Computed values

compound & space group & case & functional & remark & result & experiment \\
\hline
TlBiTe2 & R-3m & (10-10) surface, 7.9 Å film & HSE03 & doubtful: the step to a band edge, which was taken from another method's bands, may not hold here & electron affinity 4.35 eV & - \\
monoclinic AlBN2 & Cm, No. 8 & (010) slab, 5.4 Å film & optB88-vdW & - & calculated band gap 2.08 eV & - \\
Li3Al2GaO6 & P31m & - & PW91 & doubtful: it includes the strain energy of another functional's geometry & energy of formation -2.31 eV per atom & - \\
orthorhombic ordered W0.25Mo0.75S2 & Pmm2, No. 25 & S-site Se (Se_S) (site 3 of 4), 1 in 16 & HSE06@PBE & - & calculated widest gap near the Fermi level 1.291 eV; calculated gap between filled and empty levels 1.291 eV & - \\
rhombohedral ordered ScIn0.5Ga0.5O3 & R3, No. 146 & neutral In antisite on the Ga site (In_Ga), 40-atom cell, from the pure elements & MACE-MPA-0 (machine-learned potential) & - & defect formation energy 0.82 eV & - \\
LiAlO2 & P41212 & (001) surface, 6.3 Å film & PBE & - & surface energy 1.55 J/m² & - \\
rock-salt hafnium monocarbide & - & neutral B in an interstitial position (B_i), 32-atom cell & r2SCAN & - & largest shift of a host atom 0.240 Å & - \\
Ti3InO6 & R3 & - & PBE+rVV10L & doubtful: it includes the strain energy of another functional's geometry & energy of mixing from In2O3 and Ti2O3 in the R-3c structure 92.14 meV/atom & - \\
MnCoP & Pnma & (010) surface, 5.1 Å film & r2SCAN & doubtful: it includes the strain energy of another functional's geometry & surface energy 2.21 J/m² & - \\
tetragonal ordered AgBr0.5Cl0.5 & P-4m2, No. 115 & - & HSE06+D3(BJ) & doubtful: it includes the strain energy of another functional's geometry & energy of mixing from AgBr and AgCl in the F-43m structure 1.178 meV/atom & - \\
rhombohedral FePdSi4 & R-3m, No. 166 & neutral Fe vacancy defect (v_Fe), 24-atom cell & r2SCAN & - & density of states within about 0.4 eV of the Fermi level 0.341 states/eV per atom & - \\
hexagonal PtPb & - & (10-10) slab, 3.7 Å film & PBEsol & - & density of states within about 0.2 eV of the Fermi level 0.598 states/eV per atom & - \\
trigonal SnGe2SeTe2 & P3m1, No. 156 & (11-20) slab, 4.2 Å film & PW91 & - & ionization potential 4.84 eV & - \\
Fe4Co & - & (100) film, about 11 Å thick ({211} on the underlying cubic axes), with Mn for the outermost Fe & PBEsol & - & work function 4.21 eV & - \\
layered LiCoO2 & R-3m & - & SevenNet-l3i5 (machine-learned potential) & - & volume 7.6 Å³ per atom & volume 8.04 Å³/atom (298 K, diffraction) \\
orthorhombic ordered Cd0.25Zn0.75S & Amm2, No. 38 & - & LDA & - & calculated band gap 1.90 eV & Cd0.25Zn0.75S (alloy, P63mc): band gap 3.2 eV (film, optical absorption) \\